Computed values

Compound  Symmetry  System  Functional  Remark  Result  observed
trigonal HgCd2S2Se  P3m1  +1.6% biaxial strain in the (0001) plane  GGA-PBE  -  lattice strain perpendicular to the (0001) planes -1.341 %  -
orthorhombic W3MoS8  Imm2  -1% biaxial strain in the (010) plane  GFN1-xTB (tight binding)  -  atomic volume 16.9 A^3/atom  -
orthorhombic PAsO4  Pnma  -3% biaxial strain in the (100) plane  HSE06@PBE  -  theoretical smallest valence-to-conduction band gap at the same k-point 6.564 eV  -
triclinic In2SeS  P-1  -  MACE-MPA-0+D3(BJ) (machine-learned potential)  -  Voigt–Reuss–Hill shear modulus 18.42 GPa; VRH Young's modulus 48.31 GPa; maximum zone-centre vibrational frequency of the computational cell 280.4 1/cm; configurational energy (P21/m ordering taken as zero) -2.158 meV atom⁻¹; ν_VRH 0.312  -
trigonal ZrSiC2  P3m1  +2% biaxial strain in the (0001) plane  HSE06  -  theoretical smallest valence-to-conduction band gap at the same k-point 1.534 eV  -
Ge2InGaTe5  P3m1  at 1 GPa  rVV10  -  atomic volume 28.9 A^3/atom  -
rhenium ditelluride  -  isolated sheet  r²SCAN  -  work function Φ 4.03 eV  -
monoclinic GaInN2  Cm  +1% uniaxial strain along [010]  PET-OMat-S (machine-learned potential)  -  atomic volume 13.9 A^3/atom  -
cubic GaAl3As4  P-43m  -2.25% biaxial strain in the (111) plane  HSE06  -  theoretical smallest valence-to-conduction band gap at the same k-point 1.848 eV  unstrained Ga0.25Al0.75As (alloy, F-43m): smallest direct gap 2.42 eV (300 K, Schottky barrier photoresponse)
CuGaW2O8  P2  -1.5% biaxial strain in the (100) plane  CHGNet 0.3.0 (machine-learned potential)  -  atomic volume 11.1 A^3/atom  -
tetragonal trimolybdenum phosphide  I-42m  -  LAK  -  D(E) averaged from about 0.4 eV below to about 0.4 eV above EF 0.649 states/eV per atom  -
monoclinic HfCe3O8  C2/m  -  MACE-MPA-0+D3(BJ) (machine-learned potential)  -  ΔHf -3.67 eV/atom  -
orthorhombic Al2InSb2As  Imm2  -  PET-OMAD-S (machine-learned potential)  without LO-TO splitting  top zone-centre optical mode 332 1/cm  -
GeSi3C3Sn  Pm  +1.5% uniaxial strain along [001], other dimensions held  PET-OMat-S (machine-learned potential)  -  strain energy Es 2.906 meV atom⁻¹; axial stress under uniaxial loading (tensile positive) 4.277 GPa  -
CuAu-ordered copper indium disulfide  -  -2% uniaxial strain along [100]  GGA-PBEsol  -  atomic volume 20.6 A^3/atom  unstrained CuInS2 (I-42d): volume 21.20 Å³/atom (diffraction)
monoclinic Pt5S3Se7  Cm  -  PBE+D3(BJ)  -  atomic volume 19.1 A^3/atom  -
tetragonal CoNb4Si  P4/mcc  -  GGA-PBE  -  magnetic moment per atom 0.00 μB per atom  -
tetragonal BiScO4  I-4  -  GGA-PBEsol  -  lowest zone-centre optic mode frequency (negative when imaginary) 70.25 1/cm  -
cubic SiGe7  P-43m  -0.8% biaxial strain in the (111) plane  PET-OMAD-S (machine-learned potential)  without LO-TO splitting  top zone-centre optical mode 377 1/cm  -
orthorhombic InCsOS  Pmm2  at 4.5 GPa  r²SCAN  -  theoretical VBM–CBM gap 0.83 eV  -
tetragonal In2AsP  P-4m2  -  GGA-PBEsol  -  a 4.230 angstrom; length of lattice vector c 5.979 angstrom; density 5.209 g/cm^3; ⟨dNN⟩ 2.576 angstrom; shortest In–neighbor distance in the first coordination shell 2.562 angstrom; maximum first-shell In–neighbour separation r_max 2.618 angstrom  -
trigonal AlGa3N4  P3m1  +1% biaxial strain in the (10-10) plane  PET-OMat-S (machine-learned potential)  -  strain energy Es 2.705 meV atom⁻¹; mean biaxial stress (tension positive) 3.723 GPa  -
rhombohedral Cr3Y4O12  R-3  -  PBE+U  -  ΔHf -3.02 eV/atom  -
cubic GeSiO4  F-43m  -  PBE+U  -  K0 126 GPa  -